With PBE+D3(BJ), we obtain for an atomically thin sheet of Ga6Te3Se2S a calculated band gap of 1.18 eV.
With HSEsol, we obtain for sinoite (Si2N2O) a calculated band gap of 6.47 eV.
With PBE+D4, we obtain for In3Al2NAs4 (010) in R3m (4.0 Å thick) a calculated band gap of 1.68 eV.
With RPBE, we obtain for AlSb (110) in F-43m (13.2 Å thick) a calculated band gap of 0.78 eV. As measured, bulk AlSb (cubic, F-43m) has a band gap of 1.62 eV (298 K).
With r²SCAN, we obtain for Ba2SnNbO6 in P4/mmm a calculated band gap of 0.00 eV.
Calculations on In2O3 in C2/m with WC yield a calculated band gap of 0.85 eV. In the lab, In2O3 (cubic, Ia-3) shows a band gap of 2.6 eV (indirect, forbidden).
Calculations on TaNb2HfC3 (11-20) in R3m (4.8 Å thick) with GGA-PBE yield a calculated band gap of 0.00 eV.
With GGA-PBE, we obtain for Al3As2PO12 in C2 a calculated band gap of 4.07 eV.
With LDA+U, we obtain for rutile-type VF2 (001) (8.2 Å thick) a calculated band gap of 0.63 eV.
Calculations on chalcopyrite AgInSe2 (110) (6.6 Å thick) with HSE yield a calculated band gap of 2.21 eV. Experiment gives bulk AgInSe2 (chalcopyrite, I-42d) a band gap of 1.2 eV (298 K).
Calculations on TlGaSeTe in P-3m1 with PBE+D3 yield a calculated band gap of 0.00 eV.
Calculations on MgTe in F-43m with GW (G₀W₀@PBE) yield a calculated band gap of 3.52 eV. When MgTe (F-43m) is measured, the band gap is 3.67 eV (2 K).
Calculations on a (110) film of GaAs (about 8 Å thick, with Sb for the outermost As) with HSE06@PBE yield a calculated band gap of 1.09 eV.
With vdW-DF2, we obtain for orthorhombic ZnAs a calculated band gap of 0.44 eV. Experimentally, ZnAs (Pbca) has a band gap of 0.9 eV (diffuse reflectance).
Calculations on rock-salt LiCl (110) (9.0 Å thick) with HSE yield a calculated band gap of 6.15 eV. Experiment gives bulk LiCl (Fm-3m) a band gap of 9.5 eV (approximate, exciton absorption not clearly separated, optical absorption).
Calculations on GaAl4As5 (100) in Imm2 (8.1 Å thick) with HSE06@PBE yield a calculated band gap of 1.84 eV.